{"formula": "NiPd2Zn", "sg": "P4/mmm", "xc": "GGA-PBEsol", "density [g/cm³]": 10.70, "mean distance to the nearest neighbour [Å]": 2.571, "lattice constant a [Å]": 4.249, "lattice constant c [Å]": 2.897, "mean distance from the Pd site to its 12 nearest neighbours [Å]": 2.698}
{"formula": "Pt3Zn3Sn2", "sg": "Pmm2", "case": "-2% uniaxial strain along [100]", "xc": "r²SCAN", "longest distance from Sn to its first shell of neighbours [Å]": 3.047, "mean transverse strain [%]": 0.903}
{"formula": "In2Ga2Al3P7 (indium gallium aluminum phosphide)", "sg": "I-4m2, tetragonal", "xc": "PBE0", "calculated smallest direct gap [eV]": 2.965}
{"formula": "rock-salt SrTe", "sg": "Fm-3m", "xc": "r²SCAN+rVV10", "calculated smallest direct gap [eV]": 2.827, "experiment": "smallest direct gap = 3.6 eV (optical spectroscopy)"}
{"formula": "Ru-Pt-Ni compound Ru2PtNi", "sg": "P3m1, trigonal", "xc": "PET-OMat-S (machine-learned potential)", "lowest optical phonon at the zone centre (negative if imaginary) [cm⁻¹]": 71.77}
{"formula": "Ga2AlP3 (gallium aluminum phosphide)", "sg": "I-4m2, tetragonal", "case": "under biaxial strain of +1.5% in the (001) plane", "xc": "GFN1-xTB (tight binding)", "remark": "without LO-TO splitting", "highest zone-center phonon [cm⁻¹]": 375}
{"formula": "Ce2SbO2", "sg": "I4/mmm", "xc": "GGA-PBE", "calculated band gap [eV]": 0.0}
{"formula": "BiSb", "sg": "R3m", "case": "+1.5% uniaxial strain along [0001]", "xc": "LDA", "volume [Å³ per atom]": 32}
{"formula": "Ba2OI2", "sg": "Ibam", "xc": "HSE06@PBE", "calculated smallest direct gap [eV]": 4.481}
{"formula": "Ge3Sn", "sg": "P3m1", "xc": "SCAN", "density of states within about 0.2 eV of the Fermi level [states/eV per atom]": 0.071}
{"formula": "Pb2Ti2Te5 (lead titanium telluride)", "sg": "P-3m1, trigonal", "xc": "r²SCAN+rVV10", "density of states within about 0.2 eV of the Fermi level [states/eV per atom]": 0.593}
{"formula": "HgAs2O6", "sg": "P-31m, trigonal", "xc": "PBE+D4", "volume [Å³ per atom]": 12, "experiment": "volume = 11.28 Å³/atom (293 K, diffraction)"}
{"formula": "Al3PAs2", "sg": "P3m1, trigonal", "xc": "GGA-PBE", "calculated band gap [eV]": 1.4}
{"formula": "PbHgSe2 (lead mercury selenide)", "sg": "P-6m2, hexagonal", "xc": "PBE+D3(BJ)", "remark": "doubtful", "lattice constant c [Å]": 16.62}
{"formula": "PbFCl-type BaFI", "xc": "HSE06@PBE", "calculated band gap [eV]": 5.0}
{"formula": "Ti2Nb2CN3", "sg": "Pmmm, orthorhombic", "xc": "GGA-PBEsol", "longest distance from Nb to its first shell of neighbours [Å]": 2.195}
{"formula": "YGa2Al3N6 (yttrium gallium aluminum nitride)", "sg": "P3m1, trigonal", "xc": "r²SCAN", "remark": "doubtful: the cell is unstable against strain in DFT", "elastic constant C11 [GPa]": 317.5, "elastic constant C12 [GPa]": 109.1, "elastic constant C13 [GPa]": 96.44, "elastic constant C33 [GPa]": 361.7, "elastic constant C44 [GPa]": -135.0}
{"formula": "Al3As2Sb", "sg": "I-4m2, tetragonal", "case": "under biaxial strain of +2% in the (001) plane", "xc": "LDA", "energy relative to the unstrained cell [meV/atom]": 6.029, "mean in-plane stress, positive in tension [GPa]": 1.948}
{"formula": "InSbSe3", "sg": "R3m", "xc": "LDA", "remark": "doubtful: the gap is so narrow that the bands may be inverted", "hole mass (harmonic mean over directions) [m_e]": 0.302}
{"formula": "wurtzite gallium arsenide", "xc": "GGA-PBE", "remark": "doubtful: differences from other cells or methods may come from unequal k-meshes, smearings or other settings", "shear modulus (Hill average) [GPa]": 38.85, "Young's modulus (Hill average) [GPa]": 96.25, "Poisson's ratio (Hill average)": 0.239, "Vickers hardness (empirical estimate) [GPa]": 5.867, "longitudinal speed of sound in a polycrystal [km/s]": 4.755, "transverse speed of sound in a polycrystal [km/s]": 2.786, "experiment": "GaAs (F-43m): shear modulus = 46.6 GPa, Young's modulus = 116 GPa, Knoop hardness = 750 kgf/mm² (50 g load), longitudinal speed of sound = 5.24 km/s, transverse speed of sound = 3.35 km/s (single crystal, 300 K, piezoelectrically active shear mode); GaAs (sphalerite, F-43m): Poisson's ratio = 0.29"}
{"formula": "ordered In0.5Ga0.5S0.5Se0.5", "case": "2D form, biaxial in-plane strain ε = -1%", "xc": "MS2", "hole mass (harmonic mean over directions) [m_e]": 0.297}
{"formula": "4H-silicon carbide", "case": "under biaxial strain of -2.4% in the (0001) plane", "xc": "non-SCC DFTB (tight binding)", "remark": "without LO-TO splitting", "highest zone-center phonon [cm⁻¹]": 934, "experiment": "unstrained SiC (3C (zinc blende), F-43m): highest zone-centre phonon = 797.5 cm⁻¹ (292 K, FTIR reflectance)"}
{"formula": "K2Zn3P2I2", "sg": "Ima2, orthorhombic", "xc": "GGA-PBE", "formation energy [eV per atom]": -0.7}
{"formula": "FePd", "sg": "R-3m", "xc": "GGA-PBEsol", "density of states within about 0.2 eV of the Fermi level [states/eV per atom]": 0.849, "mean Fermi velocity [10⁵ m/s]": 3.847, "spin polarisation near the Fermi level [%]": -67.20, "largest spin moment on one atom [μB]": 2.848, "experiment": "FePd (CuAu type, P4/mmm): ordered moment = 2.9 μB (for Fe, ordered state)"}
{"formula": "K3Cd2Cl7 (potassium cadmium chloride)", "sg": "I4/mmm, tetragonal", "xc": "r²SCAN", "electron effective mass [electron masses]": 0.46}
{"formula": "SrRuO3", "sg": "C2/m", "xc": "GGA-PBE", "density of states within about 0.4 eV of the Fermi level [states/eV per atom]": 0.618}
{"formula": "Pb2SnHfO6 (lead tin hafnium oxide)", "sg": "R3m, rhombohedral", "case": "ε = -4.5% along [11-20], all other strain components zero", "xc": "HSE06@PBE", "calculated band gap [eV]": 4.0}
{"formula": "ordered Hf0.25Zr0.75O2", "sg": "Pmm2, orthorhombic", "xc": "SevenNet-0 (machine-learned potential)", "volume [Å³ per atom]": 12}
{"formula": "ScGa2AlO6 (scandium gallium aluminum oxide)", "sg": "R-3, rhombohedral", "case": "R-3 ordered phase, 100% dissimilar pairs", "xc": "GGA-PBE", "electron effective mass [electron masses]": 0.36}
{"formula": "La2GeSiO7", "sg": "Cm", "xc": "WC", "volume [Å³ per atom]": 15}
{"formula": "Cr3AsO7", "sg": "R3m, rhombohedral", "xc": "r²SCAN", "magnetic moment [μB per atom]": 0.8}
{"formula": "Cd-Sn compound Cd7Sn", "sg": "P4/mmm, tetragonal", "xc": "LDA (VWN)", "density of states within about 0.2 eV of the Fermi level [states/eV per atom]": 0.381}